First-principles data

Formula & Space group & Case & Functional & Maximum atom-resolved spin moment [Bohr magnetons] & measured \\
\hline
cobalt(II) chloride (CoCl$_{2}$) & - & 2D slab & DFT (PBE) & 2.467 & - \\
MnZnCl4 & C2/m & sheet, 1 layer & r2SCAN+rVV10 & 4.461 & - \\
Al2PAs & R3m & neutral Al vacancy (next to 3 As and 1 P), 52-atom cell & DFT (PBEsol) & 0.107 & - \\
Li2MnO2 & P-3m1 & (0001) surface, 15.7 Å film & PW91 & 4.519 & - \\
CrAgP$_{2}$Se$_{6}$ & C2 & 2D slab, 2-layer-thick film & rev-vdW-DF2 & 2.853 & - \\
TiCo & - & thin (110)-oriented layer, approximately 12 Å thick, with Ga on the outermost Ti sites & DFT (PBEsol) & 0.431 & - \\
SnGeSi$_{2}$O$_{8}$ & Cmmm & Bi-for-Ge substitution, sublattice concentration 1/4 & revPBE & 0.205 & - \\
strontium manganite (SrMnO$_{3}$) & I4/mcm & - & DFT (PBEsol) & 2.459 & SrMnO3 (Pm-3m): ordered moment 2.6 μB (for Mn, 77 K, neutron diffraction) \\
VNbO4 & I41md & (110) surface, 4.7 Å film & r2SCAN meta-GGA & 1.454 & - \\
TiSrLiH$_{6}$ & F$\bar{4}$3m & - & DFT (PBE) & 0.748 & - \\
Sr$_{2}$Na$_{2}$CS & P$\bar{6}$ & As-for-S substitution (site 2 of 3), sublattice concentration 1/6 & PBE+D3(BJ) & 0.281 & - \\
SnHfO$_{4}$ & Cm & neutral Sn monovacancy (site 2 of 2), calculated in a cell of 36 atoms & DFT (PBEsol) & 0.873 & - \\